First-principles data

anatase HfO2
functional: PBE0
calculated band gap: 6.87 eV
expt.: HfO2 (monoclinic, P21/c): band gap = 5.31 eV (powder, 300 K, diffuse reflectance)

ZB GaAs
functional: HSE06
calculated band gap: 1.03 eV
expt.: band gap = 1.42 eV (sphalerite, 298 K)